Task: estimate the SevenNet-0 (machine-learned potential) result for ScKBr4 (Cmmm) (applied [001]–[100] shear of +1.5%).
Answer: strain energy per atom 0.326 meV per atom and stress in shear 0.186 GPa

Task: estimate the Tersoff (force field) result for wurtzite ZnO (P63mc) (-1% uniaxial strain along [1-100]) (remark: without LO-TO splitting).
Answer: highest phonon wavenumber at q = 0 (without LO–TO splitting) 681 cm⁻¹
Experiment gives ZnO (P63mc) a highest zone-centre phonon of 552 cm⁻¹ (the silent B1 mode, at 10 K, by inelastic neutron scattering, on a single crystal).

Q: What does MACE-MPA-0 (machine-learned potential) give for NbSbI (P-6m2) (remark: doubtful: it includes the strain energy of another functional's geometry)?
A: The E_form is -0.2 eV per atom.

Task: estimate the LDA result for Ca3PVO7 (I4mm).
Answer: density of states N(E) averaged over approximately EF ± 0.4 eV 0.195 states/eV per atom, DOS spin polarization near EF 48.18 % and maximum spin magnetic moment on a single atom 1.436 μB

Task: estimate the PBE+D3(BJ) result for CdPTe3 (C2/m).
Answer: lattice parameter a 6.986 Å, cell length b 12.10 Å, lattice constant c 7.431 Å, volumetric mass density 5.838 g/cm3, mean nearest-neighbor separation 2.529 Å and β (conventional cell) 107.6 deg

Q: What does PBE give for BiCuS2 (Pnma)?
A: The hole effective mass (harmonic mean over directions) is 4.979 mₑ.

Q: What does RPBE give for SiO2 (Cc) (at 2 GPa) (remark: doubtful)?
A: The hole effective mass (harmonic mean over directions) is 2.665 mₑ.

Q: What does HSEsol give for ordered Sn0.5Si0.5O2 (Cmmm) (at the lattice parameters of GeSiO4)?
A: The calculated min. direct gap is 5.480 eV.

Task: estimate the RPBE result for ordered Na0.5Li0.5S (P63/mmc) (under biaxial strain of +3% in the (0001) plane).
Answer: mean atomic volume 22 Å³ per atom

Task: estimate the PBEsol result for CdPbS2 (P4/mmm).
Answer: calculated band gap 0.0 eV

Task: estimate the r2SCAN result for VTa3O10 (Pm).
Answer: calculated band gap 1.7 eV

Q: What does PBE give for Ni2FeO3 (P-3m1) (remark: doubtful)?
A: The E_form is -0.6 eV per atom.

Task: estimate the PBEsol result for Li2Na2OSe (R3m).
Answer: volumetric mass density 2.592 g/cm3, mean nearest-neighbor separation 2.298 Å, lattice parameter a 4.228 Å, lattice constant c 19.23 Å and ⟨dNN⟩ (O site, 8-fold coordination) 2.399 Å

Task: estimate the PBE result for wurtzite AlN (P63mc).
Answer: calculated band gap 4.3 eV
Experiment gives it a band gap of 6.2 eV (2H, 300 K).

Task: estimate the PBE result for AgRu3Nb2 (R-3m) (at the lattice parameters of Nb2Co3Ag).
Answer: mean nearest-neighbor separation 2.585 Å and ⟨dNN⟩ (Ru site, 12-fold coordination) 2.690 Å

Task: estimate the PET-OMAD-S (machine-learned potential) result for WZ GaAs (under biaxial strain of +1.5% in the (0001) plane).
Answer: mean atomic volume 23 Å³ per atom
In the lab, unstrained GaAs (F-43m) shows a volume of 22.59 Å³/atom (diffraction).